formula	space group	system	experiment	method	remark	result
TiZr₂Si₂ (100) surface	P4/mbm	10.2 Å thin film	-	DFT (PBEsol)	-	calculated band gap 0.00 eV
Ni₃Ti₅ (110) surface	P4/mmm	4.2 Å thin film	-	HISS	-	density of states within about 0.2 eV of the Fermi level 0.474 states/eV per atom
Co₅GeSi₄ (101) surface	P4/m	9.7 Å thin film	-	DFT (PBEsol)	-	work function 4.76 eV
CaAg3In	I4mm	-	-	PET-OMAD-S (machine-learned potential)	-	elastic constant C11 51.23 GPa; elastic constant C12 64.47 GPa; elastic constant C13 60.78 GPa; elastic constant C33 102.9 GPa; elastic constant C44 24.56 GPa
InGa2P2Sb	Imm2	-	-	DFT (PBEsol)	-	formation energy -0.19 eV/atom
ScLiI₄	C2/m	isolated sheet, 2L	-	DFT-LDA	doubtful	hole mass (harmonic mean over directions) 0.527 m_e
SnRh₆Ti₃Ge₂	Immm	-	-	DFT (r2SCAN)	-	formation energy -0.81 eV/atom
TlSbO₃	R3̄	neutral Sb interstitial (Sbᵢ), 30-atom supercell, referenced to the pure elements	-	BLYP	doubtful: it includes the strain energy of another functional's geometry	formation energy 2.48 eV
PdMgSrGe₂	I4̄m2	In replacing Pd (InPd), site fraction 1/5	-	DFT (r2SCAN)	-	substitution energy 0.54 eV
Pt₅MgP	P4/mmm	Cl replacing P (ClP), site fraction 1/4	-	DFT (r2SCAN)	-	density of states within about 0.4 eV of the Fermi level 0.417 states/eV per atom
In₄IrCu	P4/mmm	-	-	DFT (r2SCAN)	-	density 9.369 g/cm³; mean distance to the nearest neighbour 2.740 Å; mean distance from Ir to its 8 nearest neighbours 2.740 Å; mean distance from Cu to its 8 nearest neighbours 2.740 Å
IrCs₂ClBr₅	I4mm	-	-	DFT (r2SCAN)	-	lattice constant a 7.444 Å; lattice constant c 11.00 Å
AlPt₂Cr	P4/mmm	neutral Cr-on-Al antisite defect (CrAl), 32-atom host supercell	-	DFT (r2SCAN)	doubtful: the run may have ended in a false, metastable or unconverged electronic or spin state	density of states within about 0.4 eV of the Fermi level 0.549 states/eV per atom; spin polarisation near the Fermi level 49.29 %; net spin moment of the cell 34.2 μB
Ta2SnO6	C2/c	-	-	hybrid DFT (HSE06)	-	lattice constant a 17.27 Å; lattice constant b 4.866 Å; lattice constant c 5.566 Å
PdSrTe	P6̄m2	neutral vacancy on the Te sublattice (VTe) (site 2 of 2), 36-atom host supercell	-	DFT (r2SCAN)	-	mean outward shift of the defect site's first shell of neighbours -1.151 Å; largest shift of a host atom 1.202 Å
Sr2SnO4	Cmce	In substituting for Sn, 1 in 4	undoped Sr2SnO4 (Cmce): optical gap = 4.6 eV (roughly, at an unstated temperature, by optical absorption)	hybrid DFT (HSE06)	-	calculated widest gap near the Fermi level 3.735 eV; calculated gap between filled and empty levels 0.354 eV; net spin moment of the cell 1 μB; largest spin moment on one atom 0.328 μB
In₅As₂Sb₃ (112̄0) surface	R3̄m	8.2 Å thin film	-	hybrid DFT (HSE06)	doubtful: it includes the strain energy of another functional's geometry	surface energy 0.33 J/m2
TaCuLi₂Te₄	P4̄2m	-	-	DFT (PBEsol)	-	shear modulus (Hill average) 5.10 GPa; Young's modulus (Hill average) 13.39 GPa; elastic constant C11 23.72 GPa; elastic constant C12 1.78 GPa; elastic constant C13 4.48 GPa; elastic constant C33 42.89 GPa
beta1-Ni₃Si	-	Rh replacing Ni (RhNi), site fraction 1/24	-	DFT (r2SCAN)	-	density of states within about 0.4 eV of the Fermi level 0.643 states/eV per atom
Mo₃Ti₃Ge₂Si (101̄0) surface	P6̄2m	12.0 Å thin film	-	r2SCAN+SOC	doubtful: it includes the strain energy of another functional's geometry	surface energy 2.17 J/m2
IrLaSbO	P4/nmm	neutral Ir-on-La antisite defect (IrLa), 32-atom host supercell	-	r2SCAN-L	-	density of states within about 0.4 eV of the Fermi level 0.279 states/eV per atom
BiAgMg (110) surface	F4̄3m	7.0 Å thin film	-	DFT (r2SCAN)	-	work function 4.12 eV
Mn₃Rb₂Se₄	Ibam	neutral Rb interstitial (Rbᵢ), 36-atom host supercell	-	DFT (r2SCAN)	not the ground state	net spin moment of the cell 59 μB; largest spin moment on one atom 4.480 μB
rutile VO₂ (100) surface	P4₂/mnm	4.5 Å thin film	-	DFT-LDA	-	density of states within about 0.2 eV of the Fermi level 0.422 states/eV per atom; spin polarisation near the Fermi level 98.02 %; largest spin moment on one atom 1.159 μB
RaMnSbF	P4/nmm	(100) surface, 6.7 Å film	-	DFT (PBEsol)	not the ground state	surface energy 0.56 J/m2
Pt₄Zr₂S₆AsSe₅	Cm	far configuration	-	DFT (r2SCAN)	-	density of states within about 0.4 eV of the Fermi level 0.196 states/eV per atom
GaIr₃La₂	R3̄m	neutral vacancy on the La sublattice (VLa), 24-atom supercell, referenced to the pure elements	-	vdW-DF3-opt1	doubtful: it includes the strain energy of another functional's geometry	formation energy 2.57 eV
Al₂In₃As₅	C2/m	neutral vacancy on the Al sublattice (VAl), 30-atom host supercell	-	hybrid DFT (HSE06)	-	density of states within about 0.4 eV of the Fermi level 0.430 states/eV per atom
BaPtGaSnGe	Aem2	-	-	HSE12s	-	density of states within about 0.4 eV of the Fermi level 0.295 states/eV per atom
Ag₅Pd₇	Pmm2	-	-	DFT (r2SCAN)	-	lattice constant a 2.806 Å; lattice constant b 8.409 Å; lattice constant c 8.028 Å
Mo₇TaNb	Fmm2	-	-	SevenNet-l3i5 (machine-learned potential)	-	shear modulus (Hill average) 45.20 GPa; Young's modulus (Hill average) 127.8 GPa; highest zone-centre vibration of the computed cell 218.7 cm⁻¹; energy of mixing from NbMo8 and NbTa8 in the I4/mmm structure -61.07 meV/atom; Poisson's ratio (Hill average) 0.414; longitudinal speed of sound in a polycrystal 5.376 km/s
CaOCl	-	neutral vacancy on the Cl sublattice (VCl) in a sheet, 24-atom host supercell	-	MS0	doubtful	electron affinity 4.50 eV